lithium strontium orthosilicate (No. 121) was studied in r²SCAN, where its volume per atom equals 11.1 A^3/atom. Within MACE-MPA-0 (machine-learned potential), ScInGaN3 (No. 156) (-0.75% axial strain in the [0001] direction) is found to have a volume per atom of 11.3 A^3/atom. Within SCAN+rVV10, ZrSn2S6 (R-3) is found to have a volume per atom of 23.3 A^3/atom. Within r2SCAN+D3(BJ), lithium aluminum disulfide (No. 164) is found to have a volume per atom of 15.6 A^3/atom. Within GGA-PBEsol, calcium trisulfide (No. 41) is found to have a volume per atom of 21.3 A^3/atom. Within GGA-PBEsol, SrBaNH (R3m) is found to have a volume per atom of 21.1 A^3/atom. Within rigid-ion Morse (force field), α-quartz GeO2 (P3121) (+3% biaxial strain in the (0001) plane) (remark: doubtful) is found to have a volume per atom of 17.3 A^3/atom. In the lab, unstrained GeO2 (P3121) shows a volume of 13.54 Å³/atom (298 K, diffraction). InGa2BSb4 (No. 6) (+2% biaxial strain parallel to (001)) was studied in GGA-PBEsol, where its volume per atom equals 27.8 A^3/atom. K3NaZn2Se4 (Cm) was studied in r²SCAN, where its volume per atom equals 28.1 A^3/atom. titanium ditelluride (No. 227) was studied in LDA, where its volume per atom equals 25.3 A^3/atom. As measured, TiTe2 (P-3m1) has a volume of 26.76 Å³/atom (diffraction). Within r²SCAN, La3YO (Pm-3m) is found to have a volume per atom of 28.0 A^3/atom. AgAl4 (No. 12) was studied in rVV10, where its volume per atom equals 16.8 A^3/atom. Within HSEsol, La3Ga2 (No. 139) (+3% biaxial strain parallel to (001)) is found to have a volume per atom of 28.3 A^3/atom. Sc2HfIr3 (P2/m) was studied in r²SCAN, where its volume per atom equals 16.9 A^3/atom. CdBiSbTe (No. 160) was studied in r²SCAN, where its volume per atom equals 39.6 A^3/atom. Within vdW-DF3-opt2, Rb2Pb2STe2 (C2/m) is found to have a volume per atom of 40.2 A^3/atom.